First-principles data

CuCo4C4 in P-3m1 / r2SCAN meta-GGA / ΔEf 0.19 eV/atom
CrAlScFeTe6 in Cm / r²SCAN+rVV10 / ΔEf -0.56 eV/atom
BaSiBi in Cmcm / r2SCAN meta-GGA / ΔEf -0.47 eV/atom
MgSi2B12 in Cmc21 / HSE06 hybrid DFT / theoretical energy gap 2.59 eV
VSb3S6 in P21/m / r²SCAN+rVV10 / ΔEf -0.52 eV/atom
ScB2C2 in Pbam / r2SCAN meta-GGA / bulk modulus B0 200 GPa
AgCrZr2 in P4/nmm / r2SCAN meta-GGA / ΔEf -0.03 eV/atom
AlVO(BO3) in P21/c / r²SCAN+DMFT at 600 K / magnetic-ion contribution to the states at the poorer edge of the DMFT gap (0 if there is no gap or a wide band sets it) 42 %
Sn2GaSb in Pmm2 / r²SCAN+rVV10 / ρ 5.62 g cm⁻³ / energy above the lowest-energy combination of other phases 41 meV/atom / cohesive energy 3.25 eV/atom / DOS at the Fermi level 0.01 per eV per atom
Pd13Co2Ti3Hf2 in P4/mmm / r2SCAN meta-GGA (remark: the magnetic order is undecided) / net magnetic moment μ 0.06 μB/atom
Mn2F5 in P-1 / r²SCAN+U / bulk modulus B0 68 GPa
MnHfB4 in Cmmm / r2SCAN meta-GGA / ρ 8.74 g cm⁻³ / energy above the lowest-energy combination of other phases 34 meV/atom / cohesive energy 6.40 eV/atom / DOS at the Fermi level 0.24 per eV per atom
Mo3Mg2Na3O8 in I213 / r²SCAN+U / net magnetic moment μ 0.00 μB/atom
Cu3O2 in Cmmm / r2SCAN meta-GGA / maximum local magnetic moment 0.58 μB / Js 0.00 T / energy by which FM order is favored over the best competing order -32.9 meV per magnetic atom
CuCaGe2O6 in C2/c / r²SCAN+U / V/N 11.9 Å^3/atom; vs lab value: CuCaGe2O6 (P21/c): volume 11.74 Å³/atom (250 K, diffraction)
GaCoYTe5 in P1 / r²SCAN+rVV10 / ρ 6.00 g cm⁻³ / energy above the lowest-energy combination of other phases 46 meV/atom / cohesive energy 3.78 eV/atom / DOS at the Fermi level 0.22 per eV per atom